Computed values

Interstitial H in DyGa3 [Pm-3m] was studied in r2SCAN (remark: 4f moments left out), where its E_bind (single H interstitial) equals -0.59 eV, its relaxation volume of one H interstitial equals 5.2 Å³ and its change in total magnetic moment of the cell on adding one H atom equals 0.00 μ_B.
MgPb2TeO6 [R-3, No. 148] was studied in r²SCAN+rVV10, where its theoretical energy band gap equals 3.26 eV.
Ba2HgTeO6 [R-3] was studied in r²SCAN+rVV10, where its E_form equals -2.01 eV per atom.
The (110) surface of BaCuC [C2/m] was studied in r2SCAN (remark: perhaps lowered by a distortion), where its γ_surf equals 0.64 J m⁻².
Within VASP (PBEsol with hybrid band edges), SnO, doped with 10^19.7 cm⁻³ Tl, grown at 250 °C with anion share 1 is found to have a log10 of the free hole concentration p in cm⁻³ of 19.61 and a log10 of the number of compensating elementary charges per cm³ of 14.34.
SrS2 [C2/c] was studied in r2SCAN, where its net magnetic moment μ equals 0.00 μB/atom.
Within r²SCAN+rVV10, a (1 0 1)-oriented surface of nisbite (NiSb2) (spin-restricted) is found to have a γ_surf of 0.83 J m⁻².
Within r²SCAN+rVV10, HoLi3Cl6 [P321, No. 150] is found to have an E_form of -2.34 eV per atom.
The (110) surface of LiLu2Pd [Fm-3m] was studied in r2SCAN, where its work function equals 3.43 eV.
Within r²SCAN+rVV10, TaCs3S4 [I-43m, No. 217] is found to have an atomic volume of 36.2 Å³ per atom. Experiment gives TaCs3S4 (Pnma) a volume of 35.46 Å³/atom (153 K, diffraction).
H in a dilute Ir–Ti alloy (50 ppm Ti) subjected to −1.5 GPa at 555 °C was studied in VASP (PBEsol) (remark: positive pressure is hydrostatic tension), where its migration barrier ΔEm equals 0.524 eV, its binding energy to the trapping centre equals 0.124 eV, its log₁₀ of the effective diffusivity D_eff in m²/s equals -9.736 and its log10 of the apparent Sieverts constant in mol m⁻³ Pa^(−1/2) equals -5.33.
Within HSE06, Cd3TeO6 [P21/c] is found to have a theoretical smallest valence-to-conduction band separation at the same k-point of 2.38 eV.
Within r²SCAN with independent particles and HSE06's gap, where absorption reaches 1 per μm, Al2MgS4 [I-4, No. 82] (gap: HSE06, wavelength: 589, thickness: 500) (remark: by direct transitions alone, 0.52 eV above the indirect gap) is found to have a threshold energy hν for an absorption coefficient of 1 per micron of 4.97 eV.
Within r2SCAN, WFeP2 [P63/mmc] is found to have an E_form of -0.41 eV per atom.
a Si layer (15 µm, 1×10^14 cm^-3 doping) with Te–Sn defect pairs was studied in VASP (PBE, one k-point), where its first trap energy level (ET − EV) equals 0.473 eV, its last level's depth below the conduction band minimum equals 0.443 eV and its log₁₀ of the current density under dark conditions equals -14.8 A/cm².
Within HSE06, InTl2LiCl6 [I4/m, No. 87] is found to have a theoretical energy band gap of 4.20 eV.
ScBaKSi2O7 [P21/m, No. 11] was studied in r2SCAN, where its net magnetic moment μ equals 0.00 μB/atom.
AlGaPSe [P-3m1, No. 164] was studied in optB86b-vdW, where its energy of exfoliation equals 18.7 meV Å⁻².
3-fold coordinated VO with a neighboring Ge atom in ZrO2 for Δμ(O) = −3 eV was studied in VASP (HSE06 single points, Freysoldt), where its energy depth of the first captured electron equals 2.04 eV, its E_relax for the first trapped electron equals 1.63 eV, its optical trap depth E_opt for the first electron equals 3.67 eV and its E_binding equals 0.486 eV.
Within r²SCAN+rVV10, LiNbO3-type SnMgO3 is found to have a mass per unit volume of 5.75 g/cm3, a decomposition energy (negative if stable) of 0 meV per atom and a cohesion energy of 5.15 eV per atom.
Rh2NpSi2 [I4/mmm, No. 139] was studied in r2SCAN, where its atomic volume equals 16.6 Å³ per atom.
Within r2SCAN, ZrCuAs2 [P4/nmm] is found to have a mass per unit volume of 7.46 g/cm3, a decomposition energy (negative if stable) of 45 meV per atom, a cohesion energy of 4.50 eV per atom and a DOS at EF of 0.40 per eV per atom.
Within r2SCAN, Zn2BaO3 [Immm, No. 71] is found to have a donor level depth EC − ED (hydrogenic model) of 11.29 meV, an effective donor Bohr radius aD of 28.0 Å and a total (electronic + ionic) dielectric constant ε0 for screening of a point charge of 22.7.
IrOsPa6Ba2 [Fm-3m, No. 225] was studied in the learned potential PET-MAD, at its own relaxed structure and not DFT's, where its equilibrium volume predicted by a machine-learned interatomic potential equals 31.53 Å³ per atom, its MLIP formation energy (MLIP-relaxed structures) equals 0.096 eV per atom and its MLIP energy above competing phases (MLIP-relaxed structures) equals 657 meV per atom.